With r2SCAN+rVV10, we obtain for KAlTe2 in I4/mcm an average volume per atom of 31.7 Å³ per atom.

Calculations on Gd1 Ge1 Ti1 in No. 129 with DFT-r2SCAN yield an average volume per atom of 21.5 Å³ per atom. In the lab, it shows a volume of 21.32 Å³/atom (diffraction).

Calculations on Ca2 Cu6 P5 in No. 139 (without spin polarization) with DFT-r2SCAN yield an average volume per atom of 15.0 Å³ per atom.

With r2SCAN+rVV10, we obtain for MoCl3 (molybdenum trichloride) in No. 193 an average volume per atom of 25.8 Å³ per atom. Experimentally, MoCl3 (C2/c) has a volume of 22.32 Å³/atom (diffraction).

Calculations on Cu1 Ge2 Mn1 Th1 in No. 131 with DFT-r2SCAN yield an average volume per atom of 18.2 Å³ per atom.

With r2SCAN+U, we obtain for Au2 Mn1 O4 in No. 88 an average volume per atom of 12.2 Å³ per atom.

Calculations on HfTa4VO3 in Pmmn with DFT-PBE yield an average volume per atom of 14.5 Å³ per atom.

Calculations on KFeI4 in P4/nbm with r2SCAN+U yield an average volume per atom of 43.8 Å³ per atom.

With DFT-r2SCAN, we obtain for Al7 Nb1 in No. 123 an average volume per atom of 15.9 Å³ per atom.

Calculations on Bi1 K1 O2 in No. 15 with DFT-HSE06 yield an average volume per atom of 19.7 Å³ per atom. When it is measured, the volume is 18.92 Å³/atom (diffraction).

Calculations on A-type cerium(III) oxide with DFT-r2SCAN yield an average volume per atom of 15.7 Å³ per atom. Experiment gives Ce2O3 (P321) a volume of 15.80 Å³/atom (diffraction).

With DFT-r2SCAN, we obtain for Mo2 Ni1 O7 in No. 148 an average volume per atom of 17.8 Å³ per atom.

Calculations on I6 Y1 Zr1 in No. 10 with r2SCAN+rVV10 yield an average volume per atom of 40.0 Å³ per atom.

With DFT-r2SCAN, we obtain for B2 O6 Ti1 V1 in No. 148 an average volume per atom of 9.2 Å³ per atom.

With r2SCAN+rVV10, we obtain for Ca1 Li1 Sb1 in No. 216 an average volume per atom of 29.5 Å³ per atom.

Calculations on Zr4CrSi3 in I4/mcm with DFT-r2SCAN yield an average volume per atom of 17.7 Å³ per atom.